DFT results

Crystal; Space group; Functional; ε(0); experiment
BN; F-43m; PBEsol; 6.9; static permittivity 7.1 (300 K, infrared reflectivity)